Computed values

HISS predicts that YNi4Ga in Cmmm (same cell size and shape as YNi4Si) (remark: without LO-TO splitting) has a highest optical phonon frequency at Γ of 343 1/cm.
hybrid DFT (HSE06) gives Mg2CdSe2Te in Cmc21 a calculated minimum direct band gap of 2.778 eV.
TM predicts that HfRu2Ge in Fm-3m has a mean atomic volume of 14.9 Å³ per atom.
r2SCAN+D3(BJ) predicts that CuAgS2C2O6F6 in R3 has a highest Gamma-point phonon wavenumber of the calculated cell of 1192 1/cm.
EAM (force field) predicts that Co2NiAl in P4/mmm (at 6 GPa) (remark: doubtful: it relaxed to a cell whose proportions differ from the given one's by over 8%) has a wavenumber of the lowest-lying optical phonon at the Brillouin zone centre (negative if imaginary) of 194.8 1/cm.
PET-OMAD-S (machine-learned potential) predicts that Ge5Sn in I-4m2 has a mean atomic volume of 24.7 Å³ per atom.
MACE-MPA-0 (machine-learned potential) predicts that CaAl2TiO6 in R3 has a wavenumber of the lowest-lying optical phonon at the Brillouin zone centre (negative if imaginary) of 151.0 1/cm.
MACE-MPA-0 (machine-learned potential) gives Cd4SnSe5 in I4/mmm (remark: without LO-TO splitting) a highest optical phonon frequency at Γ of 141 1/cm.
EAM (force field) predicts that PtAl4 in R-3m (remark: doubtful: it relaxed to a cell whose proportions differ from the given one's by over 8%) has a wavenumber of the lowest-lying optical phonon at the Brillouin zone centre (negative if imaginary) of 62.91 1/cm.
DFT (r2SCAN) gives BaPb2V6O18 in C2 an enthalpy of formation of -2.48 eV/atom.
hybrid DFT (HSE06) predicts that Ba3Mg4O7 in Immm has a density of states N(E) averaged over approximately E_F ± 0.4 eV of 0.075 states/eV per atom.
hybrid DFT (HSE06) predicts that Cs2SrMnBr6 in Fm-3m has a net spin moment of 0.50 μB per atom.
PET-OMAD-S (machine-learned potential) predicts that W5NbRh2 in P-4m2 has a wavenumber of the lowest-lying optical phonon at the Brillouin zone centre (negative if imaginary) of 78.75 1/cm.
DFT (PBEsol) gives InHCl in Immm (same cell size and shape as InHBr) an average nearest-neighbor distance ⟨d_NN⟩ of 2.100 Å and a mean distance between the chlorine site and the 9 closest atoms of 3.263 Å.
DFT (r2SCAN) gives barium hexafluorosilicate in R-3m a calculated energy gap of 8.78 eV.
DFT (r2SCAN) gives Mo6AlSn in Pm-3 a polycrystalline P-wave velocity of 6.489 km/s, a v_t (polycrystal) of 3.601 km/s and a Θ_D (elastic) of 474.9 K.
vdW-DF-C09 predicts that FeAuF6 in R-3 (on the lattice of RuAuF6) has a largest local magnetic moment (spin contribution) of 3.667 Bohr magnetons.
r2SCAN+D4 gives In3SbP2As2 in Amm2 a density of states N(E) averaged over approximately E_F ± 0.2 eV of 0.226 states/eV per atom.
DFT (r2SCAN) gives B2 VRu in Pm-3m (+2% biaxial strain in the (110) plane) a mean atomic volume of 13.6 Å³ per atom. As measured, unstrained VRu (Pm-3m) has a volume of 13.37 Å³/atom (diffraction).
PET-OMat-S (machine-learned potential) predicts that Nb5Mo in Cmmm has an enthalpy of formation of -0.03 eV/atom.
DFT (PBEsol) gives ordered ZnS0.5Se0.25Te0.25 in Cm an enthalpy of formation of -0.63 eV/atom.
DFT (r2SCAN) gives In5GaP6 in P31m a wavenumber of the lowest-lying optical phonon at the Brillouin zone centre (negative if imaginary) of 57.06 1/cm, a Tr(κ_L)/3 at 300 K of 40.60 W/(m K), a 300 K lattice thermal conductivity (LTC) transverse to the c axis of 40.92 W/(m K), a lattice thermal conductivity in the c direction at 300 K of 39.96 W/(m K) and a direction-averaged lattice contribution to the thermal conductivity at 300 K with every element isotopically pure of 41.00 W/(m K).
DFT (r2SCAN) predicts that ordered CsCuClI0.5Br0.5 in Amm2 (remark: doubtful) has a hole effective mass (harmonic mean over directions) of 3.691 m_0.
DD-PBE0+SOC gives ordered In0.5Al0.5P0.25Sb0.5As0.25 in Pmm2 a calculated energy gap of 0.60 eV.
DFT (LDA) predicts that Ni2PdO4 in Cmmm has a largest local magnetic moment (spin contribution) of 1.193 Bohr magnetons.
PET-OMAD-S (machine-learned potential) predicts that YPd2Al in P63/mmc (at 12 GPa) (remark: without LO-TO splitting) has a highest optical phonon frequency at Γ of 342 1/cm.
DFT (PBEsol) predicts that PdCu in R-3m has an enthalpy of formation of -0.08 eV/atom. As measured, PdCu (Pm-3m) has a formation enthalpy of -25.3 kJ/mol.
MACE-MPA-0 (machine-learned potential) gives Ti5Mo4Al in P4/mmm a wavenumber of the lowest-lying optical phonon at the Brillouin zone centre (negative if imaginary) of 21.70 1/cm.
hybrid DFT (HSE06) gives La3YIn4O12 in Pm a calculated energy gap of 4.30 eV.
PET-OMat-S (machine-learned potential) gives LaNi2Ge in R-3m a Hill shear modulus of 30.91 GPa, a VRH-averaged elastic modulus E of 83.36 GPa, a second-order elastic constant C11 of 169.2 GPa, a second-order elastic constant C12 of 75.62 GPa, a second-order elastic constant C13 of 55.21 GPa and a second-order elastic constant C33 of 128.3 GPa.
r2SCAN+D4 gives antimony oxychloride in P4/nmm a mean atomic volume of 17.7 Å³ per atom. When SbOCl (P21/c) is measured, the volume is 22.66 Å³/atom (diffraction).
MGGAC gives ordered In0.4Al0.6Sb in R-3m a density of states N(E) averaged over approximately E_F ± 0.2 eV of 0.558 states/eV per atom.